Simulation summary

GGA-PBEsol gives GdGa3O6 in Cm an average Gd-site bond length (6 nearest neighbors) of 2.262 Å. GGA-PBE gives covellite CuS in P63/mmc (+2.4% uniaxial strain along [0001]) a V/N of 17.6 A^3/atom. When unstrained CuS (P63/mmc) is measured, the volume is 17.04 Å³/atom (diffraction). GLLB-SC predicts that YInN2 in P21/m has a calculated direct gap E_g,dir of 1.634 eV. GGA-PBE gives Ta2MoC3 in I4/mmm a formation energy per atom of -0.40 eV/atom. RPBE predicts that TlPbClI2 in P4/mmm (at 3 GPa) has a V/N of 42.1 A^3/atom. GGA-PBE gives Dy4Ni2InGe4 in C2/m a V/N of 20.0 A^3/atom. In experiments on it, the volume is 19.69 Å³/atom (293 K, diffraction). PBE0 predicts that alpha-BiFeO3 (at 20 GPa) has a total magnetic moment per atom of 0.00 Bohr magnetons per atom. In the lab, BiFeO3 (perovskite) shows a saturation moment per atom of 0.01 μB (in a saturating field, 5 K, weak ferromagnetism of canted antiferromagnet, epitaxial film, SQUID magnetometry). HSE gives K2PdCl4 in P4/mmm a calculated direct gap E_g,dir of 3.161 eV. Measurements on it find an optical gap of 1.83 eV (single crystal, 8 K, optical absorption). GW (G₀W₀@PBE) gives ordered MoS1.25Te0.75 in Pm a calculated E_gap of 0.54 eV. MACE-MPA-0 (machine-learned potential) gives Ni3Ag2CuSn2 in Pmm2 (remark: doubtful: it relaxed to a cell whose proportions differ from the given one's by over 8%) a V/N of 15.2 A^3/atom. r²SCAN gives ordered Mg0.5Zn0.5O in Pmc21 (-0.8% uniaxial strain along [100]) (remark: doubtful) a hole conductivity effective mass (directional harmonic mean) of 1.168 m_e. rev-vdW-DF2 gives Zn2SbBr in P3m1 (on the lattice of Zn2AsBr) (remark: doubtful) a mean Fermi speed of 4.721 10⁵ m/s. r²SCAN gives ThPdSn in F-43m an average electron effective mass of 0.27 m_e. GGA-PBEsol predicts that a 2D sheet of ordered Sn0.5Ge0.5Bi2Te4 (-1% uniaxial strain in its plane, at right angles to a shortest lattice vector) (remark: doubtful: the gap is so narrow that the bands may be inverted) has a hole conductivity effective mass (directional harmonic mean) of 0.337 m_e. LDA predicts that CaHgGeSe3 in P-6 has an average electron effective mass of 1.49 m_e. LDA predicts that AlTaO4 in Cmc21 (+3% uniaxial strain along [001], other dimensions held) has a calculated direct gap E_g,dir of 3.453 eV. HSE06@PBE predicts that 2H-WSe2 in P63/mmc (-1.5% biaxial strain in the (0001) plane) has a calculated direct gap E_g,dir of 2.334 eV. As measured, unstrained WSe2 (2H, P63/mmc) has a smallest direct gap of 1.78 eV (single crystal, 117 K, A exciton series limit, n = 2 to 5, thickness above 200 nm, exciton absorption series). r²SCAN predicts that Na4PNCl2 in P3m1 has a DOS within ~0.2 eV of E_F of 0.169 states/eV per atom. GGA-PBE gives DyLaRu6C4 in P6/mmm a total magnetic moment per atom of 0.41 Bohr magnetons per atom. PET-OMat-S (machine-learned potential) predicts that PbZrO3 in I4/m has a V/N of 18.1 A^3/atom. Measurements on PbZrO3 (Pbam) find a volume of 14.27 Å³/atom (100 K, diffraction). GGA-PBE predicts that Ag6AlBi in Pmm2 has a formation energy per atom of 0.01 eV/atom. GGA-PBE predicts that ordered Sn0.2Si0.8C in R3m (at 12 GPa) has a unit-cell parameter a of 3.133 Å, a cell length c of 38.71 Å, a ρ_calc of 4.408 g/cm3, a ⟨d_NN⟩ of 1.877 Å, a shortest C nearest-neighbour distance of 1.819 Å and a maximum first-shell bond length around carbon of 2.035 Å. PET-OMat-S (machine-learned potential) gives IrCoNiAl3 in P4mm a Voigt–Reuss–Hill shear modulus of 93.38 GPa, an E_Hill of 239.3 GPa, an elastic stiffness coefficient c11 of 272.0 GPa, an elastic stiffness coefficient c12 of 134.2 GPa, an elastic stiffness coefficient c13 of 144.4 GPa and an elastic stiffness coefficient c33 of 253.6 GPa. PET-OMAD-S (machine-learned potential) gives FeB-type HfSi a formation energy per atom of -0.90 eV/atom. In experiments on it, the formation enthalpy is -0.737 eV/atom (298 K).